DFT (LDA) run on Pb₃S₂Se₃Sn₂ in #8 finished: cell volume per atom = 25.5 A^3/atom
DFT-PBE run on S₄TeZn₅ in #119 finished: cell volume per atom = 21.8 A^3/atom
PET-OMat-S (machine-learned potential) run on Ge₄Pb₃Si in #215 finished: cell volume per atom = 30.3 A^3/atom
SevenNet-l3i5 (machine-learned potential) run on MoPt2-type VPt2 in Immm finished: cell volume per atom = 14.8 A^3/atom [measured: volume = 14.39 Å³/atom (diffraction)]
PET-OMat-S (machine-learned potential) run on GeMoSi₃W in #38 finished: cell volume per atom = 14.0 A^3/atom
DFT-PBEsol run on AlAsInP in #5 finished: cell volume per atom = 24.0 A^3/atom
PET-OMat-S (machine-learned potential) run on GeTe in P4/nmm finished: cell volume per atom = 27.0 A^3/atom [measured: GeTe (Fm-3m): volume = 27.16 Å³/atom (diffraction)]
DFT-PBEsol run on O₃Pd₄Se in #121 finished: cell volume per atom = 14.3 A^3/atom